Simulation summary

crystal	space group	system	theory	remark	result	measured
monoclinic CdSbP	No. 5	+1% uniaxial strain along [100]	r²SCAN	-	lowest zone-centre optic mode frequency (negative when imaginary) 49.24 cm^-1	-
monoclinic KAgAsCl6	No. 5	-	PET-MAD-S 1.6 (machine-learned potential)	-	lowest zone-centre optic mode frequency (negative when imaginary) 29.99 cm^-1	-
tetragonal Sr2Li2MgO2Se2	No. 139	-	MN15	-	calculated bandgap 5.17 eV	-
triclinic Zn4Si3GeN8	No. 1	-	r²SCAN	-	calculated density 5.228 g/cm^3; average nearest-neighbour interatomic distance 1.820 Å; lattice parameter a 5.062 Å; b lattice parameter 5.286 Å; cell length c 6.297 Å; mean nearest-neighbour (NN) distance of silicon for a coordination number of 4 1.749 Å	-
In2SnBi2	C2/m	-	HSE06	-	cell volume per atom 29.3 Å^3/atom	-
CdPbSSe	R3m	-	r2SCANh	-	calculated minimum direct energy gap 2.059 eV	-
monoclinic GeSbAs2	No. 8	-	r²SCAN	-	E_f 0.06 eV per atom	-
D019 YMg3	P63/mmc	-	r2SCAN+SOC	-	cell volume per atom 25.1 Å^3/atom	-
trigonal HgZn3S3Te	No. 156	-	PET-MAD-S 1.6 (machine-learned potential)	-	E_f -0.65 eV per atom	-
BaLaGa4	P6/mmm	-	HSE06	-	calculated bandgap 0.00 eV	-
hexagonal nickel monotelluride	-	-	HSE06	-	mean density of states in a window of roughly ±0.4 eV centred on E_F 0.468 states/eV per atom	-
monoclinic Ga2S3	Cc	-1.5% uniaxial strain along [010]	r²SCAN	without LO-TO splitting	ω_max(Γ) 407 cm^-1	unstrained Ga2S3 (Cc): highest zone-centre phonon 407 cm⁻¹ (powder, Raman scattering)
LiAuH2	R-3m	-2% uniaxial strain along [11-20]	HSE06	-	calculated minimum direct energy gap 1.156 eV; total energy per atom referenced to zero strain 0.652 meV atom⁻¹; uniaxial tensile stress (negative in compression) -0.991 GPa	-
HgPbCl6	R-3	-	r²SCAN	-	calculated density 4.809 g/cm^3; average nearest-neighbour interatomic distance 2.582 Å; lattice parameter a 6.449 Å; cell length c 17.85 Å; average distance from the Pb site to its 6 nearest neighbors 2.568 Å	-
tetragonal Au2In2BiSb	No. 115	+2% biaxial strain in the (001) plane	r2SCAN+SOC	-	cell volume per atom 26.2 Å^3/atom	-
monoclinic Cs6Au2IBr3	No. 5	-	PBEsol	-	ε(0) 6.2	-
orthorhombic GaAlAsSb	No. 25	at 1.5 GPa	r²SCAN	-	calculated bandgap 0.49 eV	-
r-boron nitride	-	at 1 GPa	GAM	-	calculated minimum direct energy gap 5.177 eV	BN (hexagonal layered, P63/mmc): smallest direct gap 6.36 eV (film, 300 K, photocurrent excitation spectroscopy)
tetragonal ZrNi2Si2	No. 139	-0.75% uniaxial strain along [001]	r²SCAN	-	phonon-limited in-plane resistivity ρ_ab at 300 K 15.97 μΩ-cm; c-axis resistivity due to electron-phonon scattering at 300 K 8.723 μΩ-cm; electron-phonon coupling constant λ 0.306; conduction-electron mean free path at 300 K 8.481 nm	-
VCo	Pm-3m	-	LAK	-	net magnetization 0.99 μB/atom	-
rhombohedral titanium(IV) telluride	No. 166	-	LDA	-	cell volume per atom 25.6 Å^3/atom	TiTe2 (P-3m1): volume 26.76 Å³/atom (diffraction)
FeSi-type PtAl	-	-	r2SCAN+rVV10	-	cell volume per atom 14.4 Å^3/atom	-
hexagonal VNbCSn	No. 187	-	r2SCAN+SOC	-	mean density of states in a window of roughly ±0.2 eV centred on E_F 0.564 states/eV per atom	-
InAl2B2N5	Imm2	-1.5% uniaxial strain along [001]	HSE06	-	lowest zone-centre optic mode frequency (negative when imaginary) 142.0 cm^-1	-
Ta2Ni4AlGe5	I4/mmm	-	HSE06	-	E_f -0.13 eV per atom	-
PtPdNi2Si2	P4mm	+0.8% uniaxial strain along [001]	r²SCAN	-	strain averaged over the two transverse directions -0.280 %	-
PtAgZn6	P-6m2	-	PBEsol	-	mean density of states in a window of roughly ±0.2 eV centred on E_F 0.292 states/eV per atom	-
cyclohexaselenium (elemental selenium)	-	at 6 GPa	HSE06+D3	-	lowest zone-centre optic mode frequency (negative when imaginary) 99.37 cm^-1	-
monoclinic Lu4Pt4AlGa	No. 12	-	HSE06	-	cell volume per atom 20.0 Å^3/atom	-
cubic CaLu2O4	No. 227	-	PBEsol	-	lowest zone-centre optic mode frequency (negative when imaginary) 70.79 cm^-1; mean high-frequency relative permittivity 3.910; direction-averaged lattice contribution to the thermal conductivity at 300 K 13.57 W/(m K); Tr(κ_L)/3 at 300 K with zero isotopic mass variance 13.59 W/(m K); orientationally averaged refractive index in the long-wavelength limit 1.977; optical birefringence (extraordinary minus ordinary) 0.000	-
tetragonal AgInSn	No. 107	-	PET-MAD-S 1.6 (machine-learned potential)	without LO-TO splitting	ω_max(Γ) 106 cm^-1	-
tetragonal Ca5Sb2OTe	No. 123	-	SevenNet-0 (machine-learned potential)	-	compression modulus 43 GPa	-